DFT results

PBE+D3(BJ) gives a sheet of SnSeTe [P3m1] (1 layer) a theoretical band gap of 0.0 eV.

optB88-vdW predicts that Ru2Rh [No. 63] has a theoretical band gap of 0.0 eV.

PBE predicts that Pt2Si3(0001) [No. 194] (slab thickness = 6.0 Å) has a theoretical band gap of 0.0 eV.

AM05 gives ScZn3(0001) [No. 194] (slab thickness = 6.6 Å) a theoretical band gap of 0.0 eV.

LDA predicts that SnGeO4 [Pmmm] has a theoretical band gap of 0.6 eV.

PBEsol+D3(BJ) gives rocksalt calcium telluride(001) (slab thickness = 18.9 Å) a theoretical band gap of 1.5 eV. In the lab, bulk CaTe (Fm-3m) shows an optical gap of 4.1 eV.

GLLB-SC gives In2AlGaN4 [Pm] a theoretical band gap of 2.1 eV.

PBE gives a (010) surface slab of WRe (thickness ≈ 9 Å, indexed as {110} in the underlying cubic cell, Ru substituted for the outermost Re) a theoretical band gap of 0.0 eV.